Task: estimate the r2SCAN result for Sc3Zr5N8 (space group R-3m).
Answer: average Bader charge of Sc 1.79 e, average Bader charge of Zr 2.05 e and average Bader charge of N -1.95 e

Q: What does r2SCAN give for La5Pb3As (space group P63/mcm)?
A: The mean atoms-in-molecules (AIM) basin volume for La is 26.3 Å^3, the mean atoms-in-molecules (AIM) basin volume for Pb is 46.4 Å^3 and the mean atoms-in-molecules (AIM) basin volume for As is 30.4 Å^3.

Task: estimate the r2SCAN result for Ba3Au4Sn4 (space group Immm).
Answer: Ba 5p orbital occupancy per atom 6.0, normalized first moment of the occupied Ba 5p projected density of states about E_F -13.73 eV, Au 5d orbital occupancy per atom 9.7, normalized first moment of the occupied Au 5d projected density of states about E_F -4.66 eV, Sn 5s orbital occupancy per atom 1.7 and normalized first moment of the occupied Sn 5s projected density of states about E_F -7.08 eV

Task: estimate the r2SCAN result for K2CaP2O6 (space group C2/m).
Answer: mean atoms-in-molecules (AIM) basin volume for K 18.8 Å^3, mean atoms-in-molecules (AIM) basin volume for Ca 11.8 Å^3, mean atoms-in-molecules (AIM) basin volume for P 5.4 Å^3 and mean atoms-in-molecules (AIM) basin volume for O 17.1 Å^3

Q: What does r2SCAN give for TiPd3Al2 (space group P4/mmm)?
A: The Fermi-level DOS projected onto Ti 3d orbitals (per eV per Ti atom) is 1.34, the Fermi-level DOS projected onto Pd 4d orbitals (per eV per Pd atom) is 0.28 and the Fermi-level DOS projected onto Al 3p orbitals (per eV per Al atom) is 0.30.

Task: estimate the r2SCAN result for Ti3RuTe6 (space group R-3).
Answer: formation energy -0.70 eV atom⁻¹

Q: What does r2SCAN shifted to the HSE06 gap give for Ruddlesden-Popper SrLa2Al2O7 (space group I4/mmm)?
A: The long-wavelength limit of the optical refractive index n_∞ is 1.95, the ion-clamped dielectric constant is 3.82, the refractive index n (λ = 589 nm) is 1.98, the birefringence in the long-wavelength limit is 0.025, the Δn(589 nm) is 0.026 and the Abbe value is 48.

Q: What does r2SCAN+rVV10 give for Rb3Au3Cl8 (space group C2/c)?
A: The volume per atom is 27.5 A^3/atom.
Measurements on it find a volume of 29.27 Å³/atom (diffraction).

Task: estimate the r2SCAN result for La11Rh4In9 (space group Cmmm).
Answer: In 5s orbital occupancy per atom 1.2, normalized first moment of the occupied In 5s projected density of states about E_F -5.42 eV, In 5p orbital occupancy per atom 2.0 and normalized first moment of the occupied In 5p projected density of states about E_F -1.60 eV

Q: What does HSE06 give for C8H14Cl2N2O2Pd (space group P-1)?
A: The calculated band-gap energy is 4.10 eV.

Q: What does r2SCAN give for rutile NbO2 (space group P42/mnm)?
A: The ε_1 at 633 nm is -0.43 and the absorptive part ε_2 of the complex permittivity for 633 nm light is 1.5.

Task: estimate the r2SCAN shifted to the HSE06 gap + SOC result for Y2O2Te (space group P63/mmc).
Answer: long-wavelength limit of the optical refractive index n_∞ 2.44, ion-clamped dielectric constant 5.96, refractive index n (λ = 589 nm) 2.60, birefringence in the long-wavelength limit 0.096, Δn(589 nm) 0.078 and photon energy at which the direct absorption coefficient reaches 1 μm⁻¹ 2.21 eV